formula, space group, method, volume [Å^3/atom], experiment
SrCa2SiCl2, "Immm, #71", r2SCAN+SOC, 28.1, -
AgInS2, Pmn21, PET-OMat-S (machine-learned potential), 25.7, AgInS2 (R-3m): volume 19.76 Å³/atom (diffraction)